Within DFT (PBEsol), FeCo6Ga3 [P2_1/m, monoclinic] is found to have a K0 of 203 GPa. Substitutional Bi on the Ti site in Ti6N2O [P-31m, trigonal] (doped with 16.7% bismuth) was studied in r²SCAN+rVV10, where its D(E) averaged from about 0.4 eV below to about 0.4 eV above EF equals 0.453 states/eV per atom. Within DD-RSH-CAM, CsTaP2O8 [C2/m, monoclinic] is found to have a calculated widest DOS gap near the Fermi level EF of 7.679 eV and a calculated HOMO-LUMO energy gap ΔEHL of 7.679 eV. A neutral C interstitial defect in Ca2RhPt3 [R-3m, rhombohedral] (supercell size: 24 atoms) was studied in rev-vdW-DF2, where its D(E) averaged from about 0.4 eV below to about 0.4 eV above EF equals 0.549 states/eV per atom. A (11-20)-oriented surface of SrPdP [P6_3/mmc, hexagonal] (thickness t = 10.2 Å) was studied in DFT (r2SCAN), where its D(E) averaged from about 0.2 eV below to about 0.2 eV above EF equals 0.682 states/eV per atom. Within DFT (r2SCAN), a (101)-oriented surface of CaV2Ga4 [I4/mmm, tetragonal] (thickness t = 4.0 Å) is found to have a γ_surf of 1.5 J/m^2. Within DFT (r2SCAN), a (111)-oriented surface of WIr3 [Pm-3m, cubic] (thickness t = 8.9 Å) is found to have a D(E) averaged from about 0.2 eV below to about 0.2 eV above EF of 0.616 states/eV per atom. Within DFT (PBEsol), Cu4Mo3WO14 [P1, triclinic] (remark: doubtful: the cell isn't fully relaxed) is found to have an average electronic part of the relative permittivity of 10.89 and a static refractive index n(0) averaged over directions of 3.300. Substitutional Pb on the Ta site in Ba2LaTaO6 [R-3, rhombohedral] (substitution level 1/4) was studied in MS-PBEl (remark: doubtful: it includes the strain energy of another functional's geometry), where its energy of substitution equals 9.2 eV. Within DFT (r2SCAN), Na2Li2Ta3NbTe8 [Cm, monoclinic] is found to have a mass density of 7.420 g/cm3, a mean nearest-neighbour distance of 2.862 Å, an a-axis lattice constant of 31.51 Å, a lattice parameter b of 3.794 Å, a c-axis length of 6.570 Å and a ∠(a, c) of the conventional cell of 102.0 deg. Substitutional Si on the S site (site 3 of 3) in Ta2PdS6 [C2/m, monoclinic] (substitution level 1/18) was studied in r²SCAN-L, where its D(E) averaged from about 0.4 eV below to about 0.4 eV above EF equals 0.224 states/eV per atom. A neutral As vacancy (site 1 of 4) in Ga7P3As4 [Imm2] (28-atom cell) was studied in DFT (LDA) (remark: doubtful), where its total magnetization of the cell equals 0.000 μ_B and its largest atomic spin magnetic moment equals 0.000 μ_B. A (010)-oriented surface of Ba2In2Bi2P [C2/m, monoclinic] (thickness t = 6.5 Å) was studied in hybrid DFT (HSE06), where its D(E) averaged from about 0.2 eV below to about 0.2 eV above EF equals 0.185 states/eV per atom. hexagonal WN [P-6m2, hexagonal] was studied in SevenNet-l3i5 (machine-learned potential), where its volume per atom equals 10 Å³ per atom. Measurements on it find a volume of 10.23 Å³/atom (diffraction). The (100) surface of Sr2O5I [C2] (4.5 Å film) was studied in DFT (r2SCAN), where its mean nearest-neighbour distance equals 2.052 Å, its vertical distance between the film's topmost and bottommost nuclei equals 3.497 Å and its shortest interatomic distance d_min equals 1.872 Å. CrPt6Sb [P4/mmm, tetragonal] was studied in HISS, where its D(E) averaged from about 0.4 eV below to about 0.4 eV above EF equals 0.239 states/eV per atom, its spin polarisation near the Fermi level equals -30.02 % and its largest atomic spin magnetic moment equals 3.486 μ_B. Sr2CaP4 [Fdd2, orthorhombic] was studied in TASK, where its calculated direct band gap equals 1.669 eV. Within hybrid DFT (HSE06), ScNiGa2 [Cmcm, orthorhombic] is found to have a D(E) averaged from about 0.4 eV below to about 0.4 eV above EF of 0.316 states/eV per atom. A (100)-oriented surface of Ba2UCuO6 [I4/m, tetragonal] (thickness t = 11.4 Å) was studied in DFT (r2SCAN), where its ionization potential equals 4.7 eV. A (001)-oriented surface of ScZr4N4 [I4/m, tetragonal] (thickness t = 9.1 Å) was studied in hybrid DFT (HSE06), where its calculated bandgap energy equals 0.0 eV. Substitutional In on the Ge site in YGeS [I4/mmm, tetragonal] (substitution level 1/10) was studied in DFT (PBEsol), where its D(E) averaged from about 0.4 eV below to about 0.4 eV above EF equals 0.374 states/eV per atom. A neutral As vacancy (site 3 of 3) in La2Co3PtAs4 [P-4m2, tetragonal] (30-atom simulation cell, with respect to the elemental phases) was studied in SOGGA (remark: doubtful: it includes the strain energy of another functional's geometry), where its defect formation energy equals 4.5 eV. YPd2Sn [P63/mmc] was studied in DFT (r2SCAN), where its heat of formation equals -0.9 eV/atom. Within r²SCAN+rVV10, a neutral B interstitial defect in Ti5Nb3C4 [Cm, monoclinic] (supercell size: 24 atoms) is found to have a D(E) averaged from about 0.4 eV below to about 0.4 eV above EF of 0.507 states/eV per atom.